First-principles data

rutile TiO2 (P42/mnm); MN15-L; computed band gap: 2.81 eV [measured: band gap 3.0 eV (rutile, bulk)]
La2NiO4 (Cmce), Ba substituting for La, 25% Ba; PBE0; computed widest gap near the Fermi level: 1.995 eV; computed gap between filled and empty levels: 1.995 eV; net spin moment of the cell: 3 μB; largest spin moment on one atom: 1.631 μB [measured: undoped La2NiO4 (Cmce): band gap 4.0 eV (charge-transfer gap from optical and X-ray absorption spectra)]